1. rutile SnO₂: PET-OMat-S+D3(BJ) (machine-learned potential) average volume per atom 12 Å³/atom; vs experiment: volume 11.91 Å³/atom (diffraction)
2. Ga₄P₃N (P4̄3m): PBE average volume per atom 18 Å³/atom
3. In₂AlN₃ (Imm2): PET-OMat-S (machine-learned potential) average volume per atom 14 Å³/atom
4. ZrNBr (Pmmn): r2SCAN+D3(BJ) average volume per atom 21 Å³/atom; vs experiment: volume 21.37 Å³/atom (diffraction)
5. ordered AlP₀.₅As₀.₂₅Sb₀.₂₅ (Cm): PBE average volume per atom 24 Å³/atom
6. cubic SrSi₂: WC average volume per atom 23 Å³/atom; vs experiment: volume 23.04 Å³/atom (diffraction)
7. ordered Bi₂Te₂.₅Se₀.₅ (R3m): PBE+D3(BJ) average volume per atom 33 Å³/atom
8. InGaO₃ (P6₃/mmc): PBE average volume per atom 12 Å³/atom; vs experiment: volume 11.42 Å³/atom (diffraction)
9. KYS₂ (R3̄m): r2SCAN average volume per atom 26 Å³/atom; vs experiment: volume 25.54 Å³/atom (293 K, diffraction)
10. NbW2Mo2 (Fmmm): PBEsol average volume per atom 16 Å³/atom
11. Mg₁₀CdPb (P6̄2m): MACE-MPA-0 (machine-learned potential) average volume per atom 23 Å³/atom
12. ordered Zr₀.₅Ti₀.₅O₂ (P2/c): PET-MAD-S 1.6 (machine-learned potential) average volume per atom 13 Å³/atom
13. berndtite (SnS₂) (P3̄m1): PBE+D3(BJ) average volume per atom 23 Å³/atom
14. hexagonal Y₂O₃ (P3̄m1): MACE-MPA-0 (machine-learned potential) average volume per atom 14 Å³/atom; vs experiment: Y2O3 (Ia-3): volume 14.90 Å³/atom (295 K, diffraction)
15. TiSnSe (P3m1): PBEsol average volume per atom 20 Å³/atom
16. 3R-MoSSe: MACE-MPA-0+D3(BJ) (machine-learned potential) average volume per atom 19 Å³/atom
17. anti-NiAs-type NbN: PBE average volume per atom 11 Å³/atom; vs experiment: volume 10.55 Å³/atom (diffraction)
18. YGaPb (P-62m): PBEsol average volume per atom 24 Å³/atom
19. PtNiGe₂ (Pmc2₁): MACE-MPA-0 (machine-learned potential) average volume per atom 15 Å³/atom
20. ordered GaP₀.₈As₀.₂ (R3m): PET-OMAD-S+D3(BJ) (machine-learned potential) average volume per atom 20 Å³/atom
21. ferroelectric LiNbO₃: PET-MAD-S 1.6 (machine-learned potential) average volume per atom 11 Å³/atom; vs experiment: volume 10.63 Å³/atom (293 K, diffraction)
22. TiVGe₄ (F222): PBE average volume per atom 16 Å³/atom
23. Te5Se (C2): rVV10 average volume per atom 34 Å³/atom
24. Pd2Au3Cu2Si3 (P2/m): PET-OMat-S (machine-learned potential) average volume per atom 16 Å³/atom